DFT results

With DFT-LDA, we obtain for Ga<sub>5</sub>FeTa in P4/mmm, tetragonal (-2.25% biaxial strain in the (001) plane, other dimensions held) an energy relative to the unstrained cell of 15.91 meV/atom and a mean in-plane stress, positive in tension of -8.177 GPa. With r²SCAN, we obtain for Zn<sub>2</sub>Cd<sub>4</sub>S<sub>3</sub>Te<sub>3</sub> in Cm, monoclinic (+0.5% biaxial strain in the (001) plane) an energy relative to the unstrained cell of 0.311 meV/atom and a mean in-plane stress, positive in tension of 0.484 GPa. With r²SCAN, we obtain for Pb2GeO4 in I4/mmm a median energy of the optical transitions of 6.426 eV. Calculations on C<sub>2</sub>H<sub>10</sub>BN in P2<sub>1</sub>/c, monoclinic with r2SCAN+D3(BJ) (remark: doubtful) yield a hole mass (harmonic mean over directions) of 2.872 m_e. With PET-OMat-S (machine-learned potential), we obtain for Nb<sub>7</sub>Ta<sub>4</sub> in P-1, triclinic (at 3 GPa) a volume of 18.0 Å³/atom. Calculations on InOsO<sub>4</sub> in P2<sub>1</sub>/c, monoclinic with MACE-MPA-0 (machine-learned potential) yield a volume of 12.2 Å³/atom. With r2SCAN+SOC, we obtain for Pb3NiN2O in P4/mmm a density of states within about 0.2 eV of the Fermi level of 0.433 states/eV per atom, a largest spin moment on one atom of 0.771 μB and a largest orbital moment on one atom, in size of 0.021 μB. Calculations on C<sub>6</sub>H<sub>2</sub>Br<sub>2</sub>N<sub>2</sub>O in P2<sub>1</sub>2<sub>1</sub>2<sub>1</sub>, orthorhombic (at 1 GPa) with DD-r2SCANH yield a theoretical band gap of 3.94 eV. With PET-MAD-S 1.6 (machine-learned potential), we obtain for C15 HfW2 in Fd-3m a bulk modulus of 171 GPa. Calculations on GaAl<sub>3</sub>Au<sub>2</sub>Rh<sub>4</sub>Mn<sub>2</sub>Ti<sub>4</sub> in Fmm2, orthorhombic (+3% uniaxial strain along [010]) with HSE yield a density of states within about 0.4 eV of the Fermi level of 0.256 states/eV per atom. Calculations on Fe<sub>3</sub>Cr<sub>5</sub>Mn<sub>3</sub>Si<sub>5</sub> in R3m, rhombohedral (+3% biaxial strain in the (0001) plane) with r2SCAN+rVV10 (remark: doubtful) yield a spin polarisation near the Fermi level of 28.11 % and a largest spin moment on one atom of 3.149 μB. Calculations on Nb2SiSe2 in R-3m with rev-vdW-DF2 yield a volume of 20.1 Å³/atom. With PET-OMAD-S (machine-learned potential), we obtain for CdAg<sub>2</sub>GeSSe<sub>3</sub> in P1, triclinic a formation energy of -0.28 eV/atom. With GGA-PBEsol, we obtain for Fe<sub>5</sub>Ta<sub>4</sub>Ti in P4/mmm, tetragonal (+2.4% biaxial strain in the (001) plane) (remark: doubtful) a density of states within about 0.2 eV of the Fermi level of 0.791 states/eV per atom, a spin polarisation near the Fermi level of 69.68 % and an energy relative to the unstrained cell of 15.89 meV/atom. Measurements on unstrained Al4CO4 (orthorhombic) find a refractive index of 1.985 (at 589 nm, least principal value). Calculations on Al<sub>4</sub>CO<sub>4</sub> (aluminum tetraoxycarbide) in Cmc2<sub>1</sub>, orthorhombic (+6.75% shear strain between [010] and [100]) with G0W0+BSE yield a reflectance at 589 nm of 8.802 % and a refractive index at 589 nm of 1.844. Calculations on Al<sub>3</sub>GaMn in Imma, orthorhombic (+0.75% biaxial strain in the (001) plane) with GGA-PBEsol yield a theoretical band gap of 0.00 eV. Calculations on Cu<sub>6</sub>SiO<sub>8</sub> in F-43m, cubic with GGA-PBEsol yield a formation energy of -0.56 eV/atom. In the lab, CO2 (Pa-3) at ambient pressure shows a volume of 14.82 Å³/atom (150 K, diffraction). With DFT-LDA, we obtain for CO2 in Pbcn (at 6 GPa) a volume of 9.8 Å³/atom. Calculations on CdFe<sub>2</sub>Ti in P4/mmm, tetragonal with GGA-PBEsol (remark: doubtful) yield a lowest optical phonon at the zone centre (negative if imaginary) of 94.80 cm⁻¹. With SevenNet-0 (machine-learned potential), we obtain for CoGe<sub>2</sub> (cobalt digermanide) in C2/m, monoclinic (+3% biaxial strain in the (001) plane) a volume of 15.0 Å³/atom. Calculations on AuNb<sub>2</sub>C in P6<sub>3</sub>/mmc, hexagonal (+1% biaxial strain in the (11-20) plane) with GGA-PBEsol yield a density of states within about 0.2 eV of the Fermi level of 0.512 states/eV per atom, an energy relative to the unstrained cell of 2.884 meV/atom and a mean in-plane stress, positive in tension of 3.413 GPa. With PET-OMAD-S (machine-learned potential), we obtain for Al<sub>5</sub>In<sub>2</sub>P<sub>6</sub>As in R3m, rhombohedral (-0.75% biaxial strain in the (11-20) plane) a volume of 21.9 Å³/atom. Calculations on ZnCdHgSe<sub>3</sub> in Imm2, orthorhombic with HLE17 yield a hole mass (harmonic mean over directions) of 0.276 m_e. With WC, we obtain for ZnV<sub>3</sub> in Pm-3m, cubic (on the lattice of V3Ag) a density of states within about 0.2 eV of the Fermi level of 1.423 states/eV per atom, a mean Fermi velocity of 2.334 10⁵ m/s, a spin polarisation near the Fermi level of -6.41 % and a largest spin moment on one atom of 0.305 μB.